Q: What does PBE+U give for NaTm4CrO8 in Cmmm?
A: The average volume per atom is 12 Å3/atom.

Task: estimate the PBE+D3(BJ) result for Hf2ZrSe6 in P-3m1 (+0.8% biaxial strain in the (0001) plane).
Answer: average volume per atom 25 Å3/atom

Q: What does PET-OMat-S (machine-learned potential) give for intermetallic IrCo4Al7 in Pmmm, orthorhombic (-1% (001) biaxial strain)?
A: The average volume per atom is 15 Å3/atom.

Task: estimate the CHGNet 0.3.0 (machine-learned potential) result for Hf3Si3N8 in R3, rhombohedral (+1% uniaxial deformation along [1-100]).
Answer: average volume per atom 12 Å3/atom

Task: estimate the GGA-PBE result for Zr3CN2 in C2/m (C2/m order with 44% unlike pairs).
Answer: average volume per atom 12 Å3/atom

Task: estimate the GGA-PBEsol result for intermetallic CuFe in P-6m2, hexagonal (-2% (10-10) biaxial strain).
Answer: average volume per atom 11 Å3/atom

When unstrained OsMo3 (Pm-3n) is measured, the volume is 15.33 Å³/atom (diffraction).
Task: estimate the PET-OMat-S (machine-learned potential) result for Cr3Si-type OsMo3 (-1.2% (001) biaxial strain).
Answer: average volume per atom 15 Å3/atom

Task: estimate the SevenNet-0 (machine-learned potential) result for Cs2Se (caesium selenide) in Fdd2, orthorhombic.
Answer: average volume per atom 50 Å3/atom

As measured, Bi2O3 (P-421c) has a volume of 16.91 Å³/atom (diffraction).
Task: estimate the MACE-MPA-0 (machine-learned potential) result for Bi2O3 in Fdd2.
Answer: average volume per atom 18 Å3/atom

Task: estimate the LDA result for Ag2PbTiO4 (silver lead titanium oxide) in P-3m1, trigonal (under 4 GPa).
Answer: average volume per atom 14 Å3/atom

Q: What does GGA-PBE give for Au4InGe (gold indium germanide) in P-6m2, hexagonal?
A: The average volume per atom is 19 Å3/atom.

Q: What does MACE-MPA-0 (machine-learned potential) give for Hf2ZrTiO8 (hafnium zirconium titanium oxide) in P-42m, tetragonal?
A: The average volume per atom is 11 Å3/atom.